{"compound": "vacancy-ordered double perovskite cesium titanium(IV) chloride", "method": "PW91", "volume [Å^3/atom]": 33.0, "experimental value": "volume = 29.64 Å³/atom (diffraction)"}
{"compound": "NbRe2Zr", "space_group": "C2/m", "method": "DFT (PBEsol)", "E_form [eV/atom]": -0.11}
{"compound": "LiAlO2", "space_group": "I41/amd", "method": "DFT (PBEsol)", "conduction-band effective mass [m_0]": 0.45}
{"compound": "cuprite-type argentous oxide", "method": "DFT (PBEsol)", "elastic tensor component C11 [GPa]": 88.93, "elastic tensor component C12 [GPa]": 87.00, "elastic tensor component C44 [GPa]": -2.20}